Simulation summary

| crystal | space group | case | experiment | theory | computed bandgap energy [eV] |
|---|---|---|---|---|---|
| SiGe | P3m1, #156 | P = 1 GPa | Si0.5Ge0.5 (alloy, amorphous): optical gap = 1.43 eV (film, hydrogenated a-Si,Ge:H, about 50 at.% Ge, magnetron sputtered, Tauc plot) | GW (G0W0 from PBE) | 0.73 |
| strontium titanate | Pm-3m, #221 | P = 20 GPa | SrTiO3 (Pm-3m) at ambient pressure: band gap = 3.2 eV (powder, photoelectrochemical photocurrent spectrum) | HSE06 | 3.41 |
| Ti₂Hf₄CN₅ | P-3m1, #164 | - | - | TPSS | 0.00 |
| NbCoNi₂Al₂ intermetallic | Amm2, #38 | - | - | AM05 | 0.00 |
| W3HfS8 | P-6m2 | - | - | PBE+D3(BJ) | 0.00 |
| lead tin sulfide PbSnS₃ | Pnma, #62 | - | band gap = 1.05 eV (orthorhombic) | HSE06@PBE | 1.73 |
| magnesium zinc oxide Mg₃ZnO₄ | P4/mmm, #123 | -1.5% axial strain in the [001] direction | - | r²SCAN | 3.73 |
| Ga₆P₅As | C222, #21 | - | - | PBE0@PBE | 2.79 |
| barium magnesium platinum oxide BaMgPt₆O₈ | Pm-3, #200 | - | - | TPSS | 0.00 |
| barium mercury tin oxide BaHg₂SnO₅ | P3m1, #156 | cell parameters taken from PbHg₂SnO₅ | - | PBE+D3(BJ) | 0.00 |
| Na₂IBr | P4/mmm, #123 | - | - | r²SCAN | 4.60 |
| BiSbTe₃ | - | ultrathin sheet | - | PBEsol | 0.73 |